Computed values

Crystal	Space group	Case	Method	Result	experiment
Ag2TaSbO6	R-3	-	AM05	volume 12 Å³ per atom	-
In2Al2GaAs5	C2	-	PET-MAD-S 1.6 (machine-learned potential)	volume 25 Å³ per atom	-
CdZnSSe	P3m1	-	HSE	calculated widest gap near the Fermi level 1.688 eV; calculated gap between filled and empty levels 1.688 eV	Cd0.5Zn0.5S0.5Se0.5 (wurtzite, P63mc): band gap = 2.43 eV (film, 300 K, optical transmission)
(10-10) lonsdaleite Ge surface	-	hydrogen-terminated film, 10.4 Å thick	LDA	ionization potential 3.9 eV	-